{"compound": "intermetallic Hf2VMoGa2", "space_group": "P-4m2", "method": "HSE06", "density of states within about 0.2 eV of the Fermi level [states/eV per atom]": 0.461}
{"compound": "rubidium lanthanum indium iodide (RbLaIn2I6)", "space_group": "R3", "method": "HSE06", "calculated band gap [eV]": 3.10}
{"compound": "Sc6As2PSe3", "space_group": "C2/m", "method": "PET-MAD-S 1.6 (machine-learned potential)", "volume [Å³ per atom]": 20.1}
{"compound": "La2Zn2PSbO2", "space_group": "P4mm", "system": "+3% axial strain along [100] at fixed cross-section", "method": "r²SCAN", "remark": "doubtful", "lowest optical phonon at the zone centre (negative if imaginary) [cm⁻¹]": 34.72}
{"compound": "silver copper indium telluride (AgCuIn2Te4)", "space_group": "I-42m", "method": "revTPSS", "calculated band gap [eV]": 0.00}
{"compound": "HfZr2SSe5", "space_group": "Cm", "method": "LDA", "remark": "doubtful: it includes the strain energy of another functional's geometry", "formation energy [eV per atom]": -1.39}
{"compound": "α-titanium", "space_group": "P6_3/mmc", "system": "under biaxial strain of +2.4% in the (10-10) plane", "method": "vdW-DF", "volume [Å³ per atom]": 18.3, "experiment": "unstrained Ti (P63/mmc): volume = 17.66 Å³/atom (diffraction)"}
{"compound": "Cu2CdSnS2Se2", "space_group": "Fmm2", "method": "GGA-PBEsol", "remark": "without LO-TO splitting", "highest zone-center phonon [cm⁻¹]": 307}
{"compound": "In4AlSbP4", "space_group": "Imm2", "method": "GGA-PBEsol", "formation energy [eV per atom]": -0.21}
{"compound": "vanadium indium oxide (VInO2)", "space_group": "R-3m", "method": "MS-B86bl", "magnetic moment [μB per atom]": 0.45}
{"compound": "lead sulfide (Pb6S5)", "space_group": "C2/m", "system": "under biaxial strain of -1% in the (001) plane", "method": "GGA-PBEsol", "calculated band gap [eV]": 0.00}
{"compound": "CdHgSb2As2", "space_group": "Pm", "method": "GGA-PBEsol", "volume [Å³ per atom]": 24.7}
{"compound": "lead cadmium tin selenide (PbCdSn2Se4)", "space_group": "Pmmm", "method": "GGA-PBEsol", "bulk modulus [GPa]": 58}
{"compound": "nickel(II) telluride", "space_group": "R-3m", "system": "ε_[1-100] = -1%, uniaxial", "method": "r²SCAN", "density of states within about 0.2 eV of the Fermi level [states/eV per atom]": 0.653, "mean Fermi velocity [10⁵ m/s]": 5.190}
{"compound": "beryllium zinc telluride (BeZnTe2)", "space_group": "R3m", "system": "+2.4% equibiaxial strain in (0001), other strain components zero", "method": "HSE06", "calculated band gap [eV]": 2.78}
{"compound": "Zn2Sn2GeO8", "space_group": "C2", "method": "r²SCAN", "formation energy [eV per atom]": -1.69}
{"compound": "LiSb3O4Br2", "space_group": "Amm2", "system": "in the LiSb3O4Cl2 lattice", "method": "r²SCAN+D4", "mean electronic relative permittivity": 5.981, "long-wavelength refractive index (mean over directions)": 2.446}
{"compound": "Hg2SSe", "space_group": "P-4m2", "method": "GGA-PBEsol", "remark": "without LO-TO splitting", "highest zone-center phonon [cm⁻¹]": 227}
{"compound": "TiSi4TaC6", "space_group": "P3m1", "system": "+1.2% biaxial strain in the (10-10) plane", "method": "HSE06", "remark": "doubtful: the average over energy may be far from the value at the Fermi level itself, and can even change the other way", "density of states within about 0.4 eV of the Fermi level [states/eV per atom]": 0.146}
{"compound": "germanium diselenide", "space_group": "P3_121", "method": "HSE06", "volume [Å³ per atom]": 27.6}
{"compound": "Li2InAlSeS3", "space_group": "P1", "system": "under biaxial strain of -1.6% in the (001) plane", "method": "BEEF-vdW", "volume [Å³ per atom]": 22.2}
{"compound": "wurtzite cadmium oxide", "space_group": "P6_3mc", "system": "starting from the wurtzite structure", "method": "r²SCAN", "lattice constant a [Å]": 3.665, "lattice constant c [Å]": 5.664, "density [g/cm³]": 6.473, "mean distance to the nearest neighbour [Å]": 2.200, "shortest distance from Cd to another atom [Å]": 2.200, "experiment": "CdO (cubic, Fm-3m): density = 8150 kg/m³, or 8.15 g/cm³ (298 K)"}
{"compound": "Cs2SrCaI2Br4", "space_group": "I4/mmm", "method": "r²SCAN", "volume [Å³ per atom]": 43.1}
{"compound": "lead mercury selenide (PbHgSe2)", "space_group": "R3m", "method": "rVV10", "formation energy [eV per atom]": -0.15}
{"compound": "intermetallic Li3Zn", "space_group": "I4/mmm", "system": "in the Pd3Zn lattice", "method": "optB88-vdW", "density of states within about 0.2 eV of the Fermi level [states/eV per atom]": 0.369, "mean Fermi velocity [10⁵ m/s]": 8.549}
{"compound": "MgRh5", "space_group": "R32", "method": "GGA-PBEsol", "bulk modulus [GPa]": 231}
{"compound": "sodium ruthenium fluoride (NaRuF6)", "space_group": "P312", "method": "r²SCAN", "formation energy [eV per atom]": -2.32}
{"compound": "intermetallic La6Cu3Ni", "space_group": "Amm2", "method": "vdW-DF3-opt2", "density of states within about 0.2 eV of the Fermi level [states/eV per atom]": 1.095}
{"compound": "Ag2HgSiSe4", "space_group": "Pmn2_1", "method": "r²SCAN", "highest zone-centre vibration of the computed cell [cm⁻¹]": 417.1}
{"compound": "intermetallic MoNi3", "space_group": "P6_3/mmc", "method": "r²SCAN", "volume [Å³ per atom]": 11.6, "experiment": "MoNi3 (Pmmn): volume = 11.90 Å³/atom (diffraction)"}
{"compound": "InGaSTe", "space_group": "P-3m1", "system": "-1.5% biaxial strain in the (0001) plane, other dimensions held", "method": "HSEsol", "calculated smallest direct gap [eV]": 0.342}
{"compound": "Cs2SnBrCl3I2", "space_group": "Fmm2", "system": "under biaxial strain of +1% in the (100) plane", "method": "SevenNet-0 (machine-learned potential)", "volume [Å³ per atom]": 41.0}